C12H14N4O6Zn (P-1): theory against experiment

Volume: calculated: HSE06+D3(BJ) 9.652 Å³/atom; r²SCAN+rVV10 9.19 Å³/atom; rVV10 9.418 Å³/atom; r²SCAN+D3(BJ) 9.316 Å³/atom; r²SCAN+D4 9.389 Å³/atom; PET-OMAD-S+D3(BJ) (machine-learned potential) 9.214 Å³/atom | experiment: 9.92 Å³/atom (293 K, diffraction); 10.34 Å³/atom (273 K, diffraction)